DFT results

Experimentally, BaZrO3 (cubic perovskite, Pm-3m) has a smallest direct gap of 4.86 eV (UV-visible transmittance). HSEsol predicts that barium zirconate (P6_3/mmc, hexagonal) has a theoretical minimum direct band gap of 4.616 eV.
GLLB-SC gives ZrPtS4 (P2/m) (+2.4% uniaxial strain along [010]) a theoretical minimum direct band gap of 1.315 eV.
r²SCAN+D3(BJ) gives gamma-zinc chloride a theoretical minimum direct band gap of 4.511 eV.
DFT-PBEsol gives B3P2As (I-4m2, tetragonal) (+1% [100] uniaxial strain, lateral dimensions fixed) a theoretical minimum direct band gap of 0.907 eV.
HSE03 predicts that TeSe2 (P4_32_12, tetragonal) ((110)-plane biaxial strain: -1%) (remark: doubtful: the step to a band edge, which was taken from another method's bands, may not hold here) has a theoretical minimum direct band gap of 1.278 eV.
Experimentally, MgSiAs2 (I-42d) has an optical gap of 1.83 eV (at an unstated temperature). HSE06@PBE predicts that magnesium silicon arsenide (Pna2_1, orthorhombic) has a theoretical minimum direct band gap of 2.266 eV.
HSE06@PBE gives LiSbHf2O6 (I-42m, tetragonal) (pressure: 2 GPa) a theoretical minimum direct band gap of 2.743 eV.
GW (G0W0 from PBE) gives GeSiO4 (Cmmm) (+1.2% uniaxial strain along [100]) a theoretical minimum direct band gap of 4.971 eV.